Calculated properties

Cu$_2$HOI [Pnma, No. 62] by B3LYP => calculated minimum direct energy gap 2.685 eV
AlScO3 [Pnma] by vdW-DF => calculated minimum direct energy gap 3.675 eV
Zn$_5$SSe$_3$Te [Imm2, No. 44], (001)-plane biaxial strain: +1.6%, cell clamped out of plane by PBE => calculated minimum direct energy gap 0.880 eV
ScNbO4 [P-4m2], on the lattice of AlNbO4 by revPBE => calculated minimum direct energy gap 2.160 eV [measured: unstrained ScNbO4 (monoclinic wolframite-type, P2/c): band gap 4.8 eV (powder, UV-vis diffuse reflectance)]
GeSi2 [Imma], at 1.5 GPa by PBE0@PBE => calculated minimum direct energy gap 2.159 eV
LaTaO4 [P2/c] by PBEsol => calculated minimum direct energy gap 4.123 eV
ordered WS$_{0.75}$Se$_{1.25}$ [P3m1, No. 156], biaxial ε$_∥$ = -3%, (0001) plane by PBE+D3(BJ) => calculated minimum direct energy gap 1.473 eV
TiSiC$_2$ [Cm, No. 8] by r2SCAN => calculated minimum direct energy gap 1.220 eV
kieserite-type MgH$_2$SeO$_5$, +3% strain along the [010] axis, no transverse cell relaxation by PBE+D3(BJ) => calculated minimum direct energy gap 3.192 eV
Ba$_2$SrSn$_3$O$_9$ [Cmmm, No. 65] by PBE (remark: doubtful: the gap is so narrow that the bands may be crossed or inverted) => calculated minimum direct energy gap 0.327 eV
Lu$_2$O$_2$S [P$\bar{3}$m1, No. 164] by PBE0@PBE => calculated minimum direct energy gap 5.008 eV [measured: optical gap 4.48 eV (at an unstated temperature, by diffuse reflectance, on a powder)]
Si$_3$TiO$_8$ [P$\bar{4}$3m, No. 215] by rSCAN => calculated minimum direct energy gap 3.199 eV
ZrSiC$_2$ [R3m, No. 160] by HSE06 => calculated minimum direct energy gap 1.731 eV
cubic BaSnO$_3$ [Pm$\bar{3}$m, No. 221] by HSE06 => calculated minimum direct energy gap 3.037 eV [measured: smallest direct gap 3.57 eV (cubic perovskite, single crystal, 300 K, STEM-EELS)]
HfS$_2$ [I$\bar{4}$2d, No. 122] by mBJ => calculated minimum direct energy gap 2.954 eV
Hf$_3$SnS$_8$ [P$\bar{3}$m1, No. 164], biaxial ε$_∥$ = +1%, (0001) plane by PBE0@PBE => calculated minimum direct energy gap 3.317 eV